First-principles data

| crystal | space group | case | method | remark | formation energy per atom [eV/atom] | observed |
|---|---|---|---|---|---|---|
| Zr2Si0.75Co0.25 | I4/mcm, No. 140 | random mixed crystal | r²SCAN | - | -0.62 | - |
| C8H8BF2LiN2O4 | P21/m | - | r2SCAN+rVV10 | - | -0.80 | - |
| Ir0.746Cu0.254 | Fm-3m, No. 225 | random mixed crystal | r²SCAN | - | 0.08 | - |
| lithium niobate-type MgTiO3 | - | - | r²SCAN | - | -3.22 | MgTiO3 (R-3): formation enthalpy = -1570 kJ/mol (298 K, Kubaschewski's thermochemical tables) |
| monoclinic PdTeSe4 | C2/m, No. 12 | - | r2SCAN+rVV10 | - | -0.11 | - |
| orthorhombic LiZnCl3 | Cmc2_1, No. 36 | - | r2SCAN+rVV10 | - | -1.70 | - |
| Mg2.833Sn0.167N2 | Ia-3 | random alloy | r²SCAN | The cell didn't keep the structure that is given, since the atoms of one kind of site moved 0.27 Å together, so its values are those of a distorted form | -0.80 | - |
| PdO2 | P-3m1 | - | r2SCAN+rVV10 | - | -0.47 | - |
| rhombohedral InGeTe2 | R-3m, No. 166 | - | r2SCAN+rVV10 | - | -0.19 | - |
| orthorhombic Y3GaO6 | Cmc2_1, No. 36 | - | r²SCAN | - | -3.45 | - |
| Co0.5Rh1.5MnSn | Fm-3m, No. 225 | random mixed crystal | r²SCAN | - | -0.49 | - |
| Pb0.486Sn0.514Te | Fm-3m, No. 225 | random mixed crystal | r2SCAN+rVV10 | - | -0.38 | - |
| rhombohedral Sb4S3 | R-3m, No. 166 | - | r2SCAN+rVV10 | - | -0.15 | - |
| orthorhombic Ce3ScO4Br4 | Amm2, No. 38 | - | r2SCAN+rVV10 | - | -3.15 | - |
| trigonal Bi4SnTe7 | P-3m1, No. 164 | - | r2SCAN+rVV10 | - | -0.27 | formation enthalpy = -255.8 kJ/mol (298 K, EMF) |
| orthorhombic Sc2W3O12 | - | - | r²SCAN | - | -2.79 | formation enthalpy = -4657 kJ/mol |